First-principles data

| Crystal | Space group | experimental value | Theory | Computed smallest direct gap [eV] |
|---|---|---|---|---|
| wurtzite zinc telluride | No. 186 | ZnTe (P63mc): band gap = 2.3 eV (nanostructure, micro-photoluminescence of single nanowires at room temperature) | GLLB-SC | 2.135 |